| compound | symmetry | case | functional | remark | result | observed |
|---|---|---|---|---|---|---|
| Cd3SeTe2 | P-3m1, #164 | - | MS2 | - | density of states within about 0.2 eV of the Fermi level 0.324 states/eV per atom | - |
| ordered Zr0.25Ti0.75O2 | Pmmm, #47 | - | DFT (PBEsol) | - | formation energy -3.2 eV per atom | - |
| Bi2S3 | - | 2D sheet | DFT-LDA | - | mean distance to the nearest neighbour 2.744 Å; height between the outermost atoms 6.562 Å; lattice constant a 3.951 Å; mean distance from the S site to its first shell of neighbours 2.814 Å | - |
| CrS4V | P-6m2, #187 | -0.75% biaxial strain parallel to (0001) | DFT-LDA | - | net magnetic moment 0.0 μB per atom | - |
| AlB2-type VB2 | P6/mmm | - | DFT (PBE) | - | volume 8 Å³ per atom | volume 7.93 Å³/atom (295 K, diffraction) |
| Sr2TiSnO6 | C2/m | - | MACE-MPA-0 (machine-learned potential) | - | volume 13 Å³ per atom | - |
| ordered Sn0.125Si0.875C | Cm, #8 | +1.5% shear, axes [001] and [010] | DFT (r2SCAN) | - | mean distance to the nearest neighbour 1.891 Å; shortest distance from Sn to its first shell of neighbours 2.059 Å; longest distance from Sn to its first shell of neighbours 2.134 Å | - |
| CuKO4Sc2 | C2/m, #12 | external pressure of 8 GPa | DFT (PBE) | - | volume 13 Å³ per atom | - |
| HfO6V2 | C222, #21 | FM | DFT (PBE) | - | net magnetic moment 0.2 μB per atom | - |
| NiRu3Si8 | Cmmm, #65 | - | DFT (PBEsol) | - | volume 14 Å³ per atom | - |
| In3GaPSb2As | Pmm2 | -1% uniaxial strain along [001] | DFT (PBEsol) | without LO-TO splitting | highest zone-center phonon frequency 299 cm⁻¹ | - |
| ordered Sc0.6Ga0.4N | I4/mmm, #139 | - | hybrid DFT (HSE06) | - | calculated band gap 1.6 eV | - |
| CoPd | C2/m, #12 | -0.5% biaxial strain parallel to (100) | DFT (PBE) | - | longest distance from Co to its first shell of neighbours 2.990 Å; strain normal to the (100) plane 0.381 % | - |
| CuScO2 | P4/mmm | at 12 GPa | DFT (PBE) | - | density of states within about 0.2 eV of the Fermi level 0.291 states/eV per atom; mean Fermi velocity 5.411 10⁵ m/s | - |
| GaAl2 | P-3m1 | +2.4% biaxial strain in the (0001) plane | DFT (PBEsol) | doubtful: the k-mesh, or the interpolation on it, may be too coarse | mean in-plane stress, positive in tension 2.151 GPa | - |
| KAlTi2O6 | P4/mmm | - | PET-OMat-S (machine-learned potential) | - | volume 12 Å³ per atom | - |